μ-Nb6Fe7 in R-3m, No. 166, under biaxial strain of +1% in the (0001) plane by SevenNet-l3i5 (machine-learned potential) => atomic volume 14.4 Å³/atom
Ni3B in R-3c by SevenNet-0 (machine-learned potential) => atomic volume 10.0 Å³/atom; vs experimental value: Ni3B (Pnma): volume = 9.48 Å³/atom (293 K, diffraction)
tetragonal PbSrTi2O6 in P4/mmm, No. 123, external pressure of 5 GPa by revPBE => atomic volume 12.3 Å³/atom
orthorhombic CuGaCl4 in Cmmm, No. 65, external pressure of 6 GPa by PBE+D3 => atomic volume 18.9 Å³/atom; vs experimental value: CuGaCl4 (P-42c) at ambient pressure: volume = 24.90 Å³/atom (288 K, diffraction)
orthorhombic W3MoO12 in Pmm2, No. 25, uniaxial strain ε = -3% along [001] by PET-OMat-S (machine-learned potential) => atomic volume 14.0 Å³/atom
rhombohedral ZrTiN2 in R-3m, No. 166 by PBEsol => atomic volume 10.6 Å³/atom
ZnO in P4/mmm, -1.2% biaxial strain in the (001) plane by rVV10 => atomic volume 14.0 Å³/atom; vs experimental value: unstrained ZnO (P63mc): volume = 11.90 Å³/atom (293 K, diffraction)
tetragonal Li2Pd4BiAsO8 in P4mm, No. 99 by SevenNet-0 (machine-learned potential) => atomic volume 13.3 Å³/atom
2H-VSe2 in P63/mmc by PBE+D3(BJ) => atomic volume 19.2 Å³/atom
hexagonal MoAl5 in P6322, No. 182 by PBEsol => atomic volume 15.1 Å³/atom; vs experimental value: volume = 15.43 Å³/atom (diffraction)
NiO in R-3m, -2.4% uniaxial strain along [0001] by rigid-ion Morse (force field) => atomic volume 9.1 Å³/atom; vs experimental value: unstrained NiO (Fm-3m): volume = 9.11 Å³/atom (diffraction)
trigonal W2S3Se in P-3m1, No. 164 by SevenNet-0+D3(BJ) (machine-learned potential) => atomic volume 18.1 Å³/atom
Si2GeO6 in C222, at 5 GPa by rigid-ion Morse (force field) => atomic volume 14.4 Å³/atom
tetragonal HfZr2CrN4 in P4mm, No. 99 by PBE (remark: not the ground state) => atomic volume 11.4 Å³/atom
rhombohedral Sr4HgCdGe2 in R-3m, No. 166 by PBEsol => atomic volume 28.8 Å³/atom
cubic Mg4VN4 in P-43m, No. 215 by PBEsol => atomic volume 12.1 Å³/atom